{"compound": "PbPo", "space_group": "Fm-3m", "method": "HSE12s", "theoretical smallest valence-to-conduction band gap at the same k-point [eV]": 0.623}
{"compound": "YAgS2", "space_group": "C2/m", "system": "(110) surface, 11.5 Å film", "method": "WC", "theoretical smallest valence-to-conduction band gap at the same k-point [eV]": 2.207}
{"compound": "BaSnO3", "space_group": "R-3", "system": "(11-20) surface, 11.4 Å film", "method": "HSE", "theoretical smallest valence-to-conduction band gap at the same k-point [eV]": 4.207, "expt.": "bulk BaSnO3 (Pm-3m): smallest direct gap = 3.5 eV (single crystal, onset of direct absorption, approximate, ellipsometry)"}
{"compound": "InBSb2 (11-20) surface", "space_group": "P3m1", "system": "6.1 Å film", "method": "HSE", "theoretical smallest valence-to-conduction band gap at the same k-point [eV]": 0.713}
{"compound": "In3Ga3SeTe5", "space_group": "Cm", "system": "2D sheet, 2 layers", "method": "mBEEF", "theoretical smallest valence-to-conduction band gap at the same k-point [eV]": 1.504}
{"compound": "In2AsSb (110) surface", "space_group": "I-42d", "system": "11.2 Å film", "method": "MS-B86bl", "theoretical smallest valence-to-conduction band gap at the same k-point [eV]": 0.719, "expt.": "InAs0.50Sb0.50 (alloy, zinc blende, F-43m): band gap = 0.11 eV (film, 5 K, magneto-infrared transmission)"}
{"compound": "Sr2CdSb2 (100) surface", "space_group": "Cmc21", "system": "9.5 Å film", "method": "r²SCAN", "theoretical smallest valence-to-conduction band gap at the same k-point [eV]": 0.922}
{"compound": "AlVO4 (110) surface", "space_group": "Cmcm", "system": "4.5 Å film", "method": "HSE", "theoretical smallest valence-to-conduction band gap at the same k-point [eV]": 3.627}